Computed values

Crystal & Space group & Functional & Atomic volume [Å³/atom] & experimental value \\
\hline
hafnium carbodiimide & C2/c, #15 & r2SCAN meta-GGA & 16.3 & - \\
Ac3Pt5 & P-62m & r2SCAN meta-GGA & 24.2 & - \\
Cs2TlI3 (cesium thallium iodide) & P-3m1, #164 & r2SCAN meta-GGA & 53.5 & - \\
AlTi4N3 (aluminum titanium nitride) & P-6m2, #187 & r2SCAN meta-GGA & 11.4 & AlTi4N3 (P63/mmc): volume 11.33 Å³/atom (diffraction) \\
Bi2 F3 H3 O3 & P-6, #174 & r2SCAN meta-GGA & 11.6 & - \\
Mn3ZnN (manganese zinc nitride) & Pm-3m, #221 & DFT (PBE) & 11.2 & volume 11.88 Å³/atom (diffraction) \\
KNbMoO6 (potassium niobium molybdenum oxide) & Cm, #8 & r2SCAN meta-GGA & 15.5 & - \\
BaCa2Au4 intermetallic & Immm, #71 & r2SCAN meta-GGA & 26.6 & - \\